Calculated properties

monoclinic O4 Ti1 Zr1 (space group Cm, monoclinic), +1.6% [010] uniaxial strain, lateral dimensions fixed by GLLB-SC (remark: doubtful) → hole effective mass mh* harmonically averaged over directions 8.915 m_0
cubic BaTiO₃ (space group Pm3̄m, cubic) by PBE → lattice parameter a 4.022 Å, density ρ 5.954 g cm⁻³, avg. NN distance rNN 2.177 Å [experiment: a = 4.012 Å (cubic perovskite, phase stable above 393 K), density = 6.02 g/cm³ (cubic)]
low cristobalite (SiO₂) by Tersoff (force field) (remark: without LO-TO splitting) → highest optical phonon frequency at Γ 1232 1/cm [experiment: highest zone-centre phonon = 1196 cm⁻¹ (powder, infrared spectroscopy)]
monoclinic C4 Cr3 Nb1 Ta4 (space group Pm, monoclinic), sheared by +5.4% between the [001] and [010] axes by rev-vdW-DF2 → average DOS within approximately ±0.4 eV of the Fermi level 0.571 states/eV per atom
monoclinic Pb4 Se3 Te1 (space group C2/m, monoclinic), under biaxial strain of +0.75% in the (100) plane by GFN1-xTB (tight binding) → volume per atom 27.0 Å3/atom
MgZn2Te3 (space group P3m1) by PBEsol → static relative permittivity 10.5
hexagonal Ge1 Si1 (space group P6̄m2, hexagonal), under biaxial strain of +2.4% in the (101̄0) plane by GFN1-xTB (tight binding) → strain energy per atom 12.02 meV/atom, mean in-plane stress σ∥ (positive = tensile) 3.349 GPa
AlPO4 (space group I-4), -2.25% biaxial strain in the (001) plane, other dimensions held by r2SCAN → avg. NN distance rNN 1.562 Å, minimum first-shell coordination distance d_min of P 1.527 Å, maximum distance from P to its first-shell neighbors 1.527 Å